{"compound": "tetragonal Re-Pd-Sn compound RePd5Sn", "space_group": "P4/mmm, No. 123", "method": "r2SCAN meta-GGA", "average volume per atom [Å^3/atom]": 16.6}
{"compound": "Cr3Al2Ga2", "space_group": "Cmmm", "method": "GGA-PBEsol", "average volume per atom [Å^3/atom]": 13.6}
{"compound": "B2 NiMn", "space_group": "Pm-3m", "system": "+2% uniaxial strain along [001]", "method": "MEAM (force field)", "average volume per atom [Å^3/atom]": 11.6, "experimental value": "unstrained NiMn (Pm-3m): volume 13.23 Å³/atom (diffraction)"}
{"compound": "NbCrN", "space_group": "P4/nmm", "method": "HSE06 hybrid DFT", "average volume per atom [Å^3/atom]": 10.9, "experimental value": "volume 11.36 Å³/atom (diffraction)"}
{"compound": "monoclinic ScV3CoO8 (scandium vanadium cobalt oxide)", "space_group": "Cc, No. 9", "method": "PBE+U", "average volume per atom [Å^3/atom]": 11.4}
{"compound": "rhombohedral Mg3IrO6 (magnesium iridium oxide)", "space_group": "R-3, No. 148", "system": "+2% biaxial strain in the (0001) plane", "method": "AM05", "average volume per atom [Å^3/atom]": 11.1}
{"compound": "triclinic C12H24N2Se2", "space_group": "P-1, No. 2", "method": "HSE06+D3", "average volume per atom [Å^3/atom]": 9.3}
{"compound": "tetragonal NbAs (niobium arsenide)", "space_group": "I41md, No. 109", "method": "rSCAN", "average volume per atom [Å^3/atom]": 17.5, "experimental value": "volume 17.39 Å³/atom (diffraction)"}
{"compound": "Hf2TlC MAX phase", "system": "+1.5% uniaxial strain along [0001]", "method": "r2SCAN meta-GGA", "average volume per atom [Å^3/atom]": 17.8}
{"compound": "cubic GeC2As4", "space_group": "Pn-3m, No. 224", "method": "r2SCAN meta-GGA", "average volume per atom [Å^3/atom]": 74.1}
{"compound": "rhombohedral Cd3Be2Te5 (cadmium beryllium telluride)", "space_group": "R3m, No. 160", "method": "SevenNet-l3i5 (machine-learned potential)", "average volume per atom [Å^3/atom]": 31.0}
{"compound": "LiSnCl3", "space_group": "Pm", "method": "SevenNet-l3i5 (machine-learned potential)", "average volume per atom [Å^3/atom]": 30.8}
{"compound": "MgCdZn2O4", "space_group": "R3m", "system": "+2% uniaxial strain along [0001]", "method": "GGA-PBEsol", "average volume per atom [Å^3/atom]": 12.9}
{"compound": "Li2HCl", "space_group": "R-3m", "system": "+3% biaxial strain in the (0001) plane", "method": "WC", "average volume per atom [Å^3/atom]": 13.6}
{"compound": "tetragonal Sr-Cd-Al compound Sr2CdAl7", "space_group": "P-4m2, No. 115", "method": "OFR2", "average volume per atom [Å^3/atom]": 22.2}
{"compound": "MgLa2TiO6", "space_group": "R-3", "method": "r2SCAN meta-GGA", "average volume per atom [Å^3/atom]": 12.1, "experimental value": "MgLa2TiO6 (P21/c): volume 12.10 Å³/atom (diffraction)"}